DFT results

crystal  space group  system  functional  theoretical energy gap [eV]  measured
ordered Ba0.5Sr0.5F2  P4/mmm  -  MS1  7.1  -
AlGe5Ni4Ta2  I4/mmm  -  HSE06  0.0  -
PdCd2Ga  Fmmm  -  HSE06  0.0  -
ZrSn2S3Se3  P3m1  +1.5% uniaxial strain along [11-20]  sX-LDA  1.0  -
Ag2InAuSn2  P-4m2  -  BEEF-vdW  0.0  -
Ag2AlSr2  Immm  -  HSE12s  0.0  -
BiIn4Sb2Se  I-42m  -  HSE06  0.0  -
Ba2WO5  Pnma  +3.6% uniaxial strain along [100], other dimensions held  HSE06  4.3  unstrained Ba2WO5 (Pnma): band gap = 3.9 eV (powder, UV-vis diffuse reflectance)
MoSb2Ti5  P-4m2  -  HSE06  0.0  -
monoclinic HfO2  P21/c  -  evGW@r²SCAN  6.4  band gap = 5.8 eV (monoclinic)
AuBa2Bi  Fm-3m  lattice fixed to that of Ba2AuSb  HSE06  0.8  -
C6H4ClNO2  P1  at p = 3 GPa  mBEEF  3.2  -
KSrHf2O6  P4/mmm  -  OFR2  0.0  -
Ca3In2Sn  Cmmm  -  PBEsol  0.0  -
AlIn5N3P3  P3m1  +5.4% shear deformation between [0001] and [1-100]  HSE12s  0.0  -
ordered K1.5Na0.5Mo0.5W0.5O4  P3m1  [11-20] axis strained uniaxially by +0.5%  PBEsol  4.6  -
Au2HfSc  Fm-3m  -  HSE06  0.0  -
LiSSeY  R3m  -  r2SCAN  2.2  -
AlRu  P4/mmm  -  PBEsol  0.0  AlRu (Pm-3m): band gap = 0 eV (metallic, no gap)
scheelite-type BaMoO4  I41/a  [100] axis strained uniaxially by +1.6%  HSE06  5.6  unstrained BaMoO4 (scheelite, I41/a): optical gap = 4.47 eV (powder, ball-milled 30 min at 850 rpm, crystallite size 27 nm, UV-Vis absorption)
BGa2P3  Cmc21  [010] axis strained uniaxially by -1.5%  HSE06  1.7  -
As3BiCd2Si2  C2  -  HSE06  0.6  -
Au4Cd2Sn3BiSb2  I-42m  -  LDA  0.0  -
CuPd2Zn  Fm-3m  (110) in-plane biaxial strain of -0.8%  HSE06  0.0  -